Benchmark for Pb5Ge3O11 (P3)

### Transverse speed of sound
| source | value | notes |
|---|---|---|
| measured | 1.795 km/s | trigonal, single crystal, 298 K, Hill average of single-crystal constants, adiabatic, ultrasonic pulse |
| measured | 1.806 km/s | trigonal, single crystal, 298 K, Hill average of single-crystal constants, adiabatic, resonance |
| r²SCAN | 1.78 km/s | calculated |

### Volume
| source | value | notes |
|---|---|---|
| measured | 16.76 Å³/atom | diffraction |
| measured | 16.95 Å³/atom | 298 K, diffraction |
| PBE0 | 17.65 Å³/atom | calculated |
| B3LYP | 18.54 Å³/atom | calculated |
| LAK | 17.98 Å³/atom | calculated |
| PBEsol | 17.06 Å³/atom | calculated |
| PBE+D3 | 17.53 Å³/atom | calculated |
| r²SCANh | 17.16 Å³/atom | calculated |
| r²SCAN+D3 | 16.86 Å³/atom | calculated |
| HSE06 | 17.7 Å³/atom | calculated |
| PBE | 18.21 Å³/atom | calculated |
| RPBE | 19.43 Å³/atom | calculated |
| r²SCAN | 17.23 Å³/atom | calculated |
| LDA | 16.24 Å³/atom | calculated |
| vdW-DF2 | 18.93 Å³/atom | calculated |
| r²SCAN+D4 | 17.01 Å³/atom | calculated |

### Lattice constant a
| source | value | notes |
|---|---|---|
| measured | 10.229 Å | 298 K, diffraction |
| measured | 10.19 Å | diffraction |
| r²SCAN+D4 | 10.23 Å | calculated |
| rev-vdW-DF2 | 10.29 Å | calculated |
| B3LYP | 10.52 Å | calculated |
| PBE+D3 | 10.34 Å | calculated |
| rVV10 | 10.35 Å | calculated |
| HSEsol | 10.21 Å | calculated |
| r²SCAN+rVV10 | 10.17 Å | calculated |
| PBEsol | 10.25 Å | calculated |
| PBE | 10.46 Å | calculated |
| r²SCAN | 10.28 Å | calculated |
| LDA | 10.08 Å | calculated |
| PBE0 | 10.36 Å | calculated |
| HSE06 | 10.37 Å | calculated |
| revTPSS | 10.31 Å | calculated |

### Longitudinal speed of sound
| source | value | notes |
|---|---|---|
| measured | 3.119 km/s | trigonal, single crystal, 298 K, Hill average of single-crystal constants, adiabatic, resonance |
| r²SCAN | 3.06 km/s | calculated |

### C44
| source | value | notes |
|---|---|---|
| measured | 22.4 GPa | 298 K, ultrasonic pulse superposition |
| measured | 22.3 GPa | 298 K, ultrasonic |
| optB88-vdW | 19.9 GPa | calculated |
| rev-vdW-DF2 | 19.6 GPa | calculated |
| PBE | 16.6 GPa | calculated |
| PBEsol | 18.6 GPa | calculated |
| r²SCAN0 | 21.4 GPa | calculated |
| PBE0 | 18.7 GPa | calculated |
| PBE+D3 | 19.4 GPa | calculated |
| vdW-DF-cx | 20 GPa | calculated |
| AM05 | 17.3 GPa | calculated |
| BLYP | 15 GPa | calculated |
| LDA | 21.1 GPa | calculated |
| r²SCAN | 20.3 GPa | calculated |
| rVV10 | 19.9 GPa | calculated |
| HSE06 | 18.5 GPa | calculated |

### Band gap
| source | value | notes |
|---|---|---|
| measured | 3.2 eV | single crystal, approximate |
| PBE0 | 4.38 eV | calculated |
| r²SCAN+D4 | 2.77 eV | calculated |
| BEEF-vdW | 2.58 eV | calculated |
| HSE06 | 3.53 eV | calculated |
| LDA | 2.30 eV | calculated |
| PBE | 2.56 eV | calculated |
| r²SCAN+D3 | 2.75 eV | calculated |
| HSE06, corrected for spin-orbit coupling | 3.46 eV | calculated |
| PBEsol | 2.43 eV | calculated |
| vdW-DF-cx | 2.41 eV | calculated |
| HSEsol | 3.51 eV | calculated |
| revTPSS | 2.56 eV | calculated |
| r²SCAN | 2.84 eV | calculated |
| rev-vdW-DF2 | 2.35 eV | calculated |

### Poisson's ratio
| source | value | notes |
|---|---|---|
| measured | 0.249 | trigonal, single crystal, 298 K, Hill average of single-crystal constants, adiabatic, ultrasonic pulse |
| measured | 0.248 | trigonal, single crystal, 298 K, Hill average of single-crystal constants, adiabatic, resonance |
| LAK | 0.26 | calculated |
| HSE06 | 0.229 | calculated |
| vdW-DF2 | 0.259 | calculated |
| BLYP | 0.226 | calculated |
| optB86b-vdW | 0.258 | calculated |
| rVV10 | 0.271 | calculated |
| LDA | 0.265 | calculated |
| optB88-vdW | 0.26 | calculated |
| r²SCAN | 0.247 | calculated |
| PBEsol | 0.26 | calculated |
| revTPSS | 0.255 | calculated |
| PBE | 0.245 | calculated |
| vdW-DF-cx | 0.256 | calculated |
| PBE0 | 0.23 | calculated |

### C11
| source | value | notes |
|---|---|---|
| measured | 67.8 GPa | 298 K, ultrasonic pulse superposition |
| measured | 68 GPa | 298 K, ultrasonic |
| HSEsol | 69.5 GPa | calculated |
| HSE06 | 63.3 GPa | calculated |
| optB88-vdW | 68.5 GPa | calculated |
| r²SCANh | 69.3 GPa | calculated |
| vdW-DF2 | 65.1 GPa | calculated |
| PBEsol | 65.4 GPa | calculated |
| BEEF-vdW | 60.3 GPa | calculated |
| r²SCAN | 68.2 GPa | calculated |
| LDA | 70.2 GPa | calculated |
| PBE+D3 | 54.5 GPa | calculated |
| PBE0 | 64.1 GPa | calculated |
| B3LYP | 60.2 GPa | calculated |
| vdW-DF3-opt2 | 67.3 GPa | calculated |
| PBE | 60 GPa | calculated |

### C12
| source | value | notes |
|---|---|---|
| measured | 25.2 GPa | 298 K, ultrasonic pulse superposition |
| LAK | 28.5 GPa | calculated |
| optB88-vdW | 26 GPa | calculated |
| r²SCAN+D3 | 25 GPa | calculated |
| LDA | 27 GPa | calculated |
| PBEsol | 26.3 GPa | calculated |
| r²SCAN0 | 25.7 GPa | calculated |
| vdW-DF-cx | 24.3 GPa | calculated |
| r²SCAN | 25.5 GPa | calculated |
| B3LYP | 21.3 GPa | calculated |
| PBE0 | 23.2 GPa | calculated |
| AM05 | 23.4 GPa | calculated |
| HSE06 | 22.9 GPa | calculated |
| optB86b-vdW | 24.9 GPa | calculated |
| PBE | 23.4 GPa | calculated |

### Density
| source | value | notes |
|---|---|---|
| measured | 7.326 g/cm³ | trigonal, X-ray density |
| measured | 7.39 g/cm³ | trigonal, single crystal, bulk density |
| measured | 7.33 g/cm³ | single crystal |
| r²SCAN | 7.25 g/cm³ | calculated |